Simulation summary

orthorhombic ordered ZrTe$_{0.5}$Se$_{0.5}$ (Amm2, no. 38) was studied in r²SCAN, where its D$_{calc}$ equals 7.345 g/cc and its mean distance to the closest neighbouring atom equals 2.806 Å. As measured, unstrained BaNb2O6 (P21/c) has a volume of 13.86 Å³/atom (diffraction). orthorhombic BaNb$_2$O$_6$ (Pmma, no. 51) (biaxially strained by -1.6% in the (010) plane) was studied in PET-MAD-S 1.6+D3(BJ) (machine-learned potential), where its volume per atom equals 14 Å³ per atom. KHgN3O6 (R3) was studied in PBEsol (remark: doubtful), where its c equals 9.420 Å. monoclinic Co$_2$AgNi$_5$ (P2, no. 3) (under biaxial strain of +1.5% in the (001) plane, other dimensions fixed) was studied in PET-OMat-S (machine-learned potential), where its E$_{strain}$ equals 6.583 meV per atom and its half-trace of the in-plane stress tensor (compression negative) equals 5.780 GPa. Within PBEsol, FePt4PdP (P4/mmm) is found to have a volume per atom of 15 Å³ per atom. Within M06-SX, Al5N3PAs (C222) (remark: doubtful: it includes the strain energy of another functional's geometry) is found to have an energy difference ΔE with respect to the Imm2 ordered configuration of -0.854 meV per atom. tetragonal CmSe$_2$ (P4/nmm, no. 129) was studied in PBEsol, where its volume per atom equals 23 Å³ per atom. Within r²SCAN+SOC, BaAg2Sn3 (P6/mmm) is found to have an electronic DOS in a window of about ±0.2 eV centered on the Fermi energy of 0.400 states/eV per atom. Within PBEsol+DMFT, hexagonal Co$_4$RhNi (P$\bar{6}$m2, no. 187) is found to have a largest persistent d-electron local moment in the paramagnet of 0.822 μB, a largest unscreened (instantaneous) d-shell local moment of 1.633 μB and a QP mass enhancement of 2.144. C2H4P4 (Cc) was studied in LDA, where its theoretical band gap equals 1.2 eV. Measurements on unstrained SiO2 (phase not stated) find a refractive index of 1.55 (average index). Measurements on unstrained SiO2 (α-quartz, P3121) find an exciton binding energy of 0.6 eV (single crystal, approximate, absorption edge minus first exciton peak). SiO2 (P1) (+2% uniaxial strain along [100]) was studied in HSE06+BSE, where its binding energy of the lowest Q = 0 exciton equals 1.647 eV and its refractive index n at 589 nm with electron-hole interaction equals 1.493. BaLa2MnS5 (I4/mcm) (spins alternating (101) planes) was studied in SOGGA, where its magnetization M equals 0.0 Bohr magnetons per atom. Within MACE-MPA-0 (machine-learned potential), ScMn3Pt12 (P4/mmm) (remark: without LO-TO splitting) is found to have an ω$_{max}$(Γ) of 238 cm⁻¹. Within LDA, tetragonal Ba$_2$Au$_4$Zn$_3$Ga (P$\bar{4}$m2, no. 115) (biaxially strained by +3% in the (001) plane) is found to have an electronic DOS in a window of about ±0.2 eV centered on the Fermi energy of 0.379 states/eV per atom. SrCaIr2In8 (Pmm2) was studied in PBEsol, where its formation enthalpy equals -0.4 eV atom⁻¹. tetragonal Cs$_2$TiClBr$_5$ (I4mm, no. 107) was studied in PBEsol, where its Voigt–Reuss–Hill shear modulus equals 6.30 GPa, its modulus of elasticity (Hill average) equals 16.02 GPa, its elastic constant C$_{11}$ equals 20.95 GPa, its elastic constant C$_{12}$ equals 5.17 GPa and its elastic constant C$_{13}$ equals 8.76 GPa. Within r²SCAN, tetragonal Mn$_2$Pt$_3$Al (P4mm, no. 99) is found to have an electronic DOS in a window of about ±0.2 eV centered on the Fermi energy of 0.527 states/eV per atom, a spin polarisation in the vicinity of the Fermi level of -9.79 % and a maximum site-projected spin moment of 3.959 μB. Within PET-OMat-S (machine-learned potential), tetragonal Mn$_4$NiAl$_5$ (P4/mmm, no. 123) (biaxially strained by +2% in the (100) plane) is found to have a volume per atom of 13 Å³ per atom. tetragonal Sc$_4$HfTaCo$_6$ (I4/mmm, no. 139) was studied in r²SCAN, where its magnetization M equals 0.3 Bohr magnetons per atom. cubic perovskite BaPuO$_3$ was studied in OFR2 (remark: doubtful), where its electronic DOS in a window of about ±0.2 eV centered on the Fermi energy equals 0.402 states/eV per atom and its spin polarisation in the vicinity of the Fermi level equals 100 %. Within HSE06, orthorhombic La$_2$Cu$_2$AlGa$_5$ (Amm2, no. 38) (-1.2% [001] uniaxial strain) is found to have a theoretical band gap of 0.0 eV. Within PET-OMat-S (machine-learned potential), A15 Zr$_3$Sn is found to have a formation enthalpy of -0.4 eV atom⁻¹. Ti4ZnRh (P4/nmm) (at 16 GPa) was studied in r²SCAN, where its unit cell dimension a equals 2.973 Å, its c equals 19.42 Å, its D$_{calc}$ equals 6.960 g/cc, its mean distance to the closest neighbouring atom equals 2.629 Å, its smallest first-neighbour distance of rhodium equals 2.613 Å and its first-shell Rh bond distance (max.) equals 2.615 Å. Within MACE-MPA-0 (machine-learned potential), CaMgLa2O5 (Immm) is found to have a formation enthalpy of -3.1 eV atom⁻¹.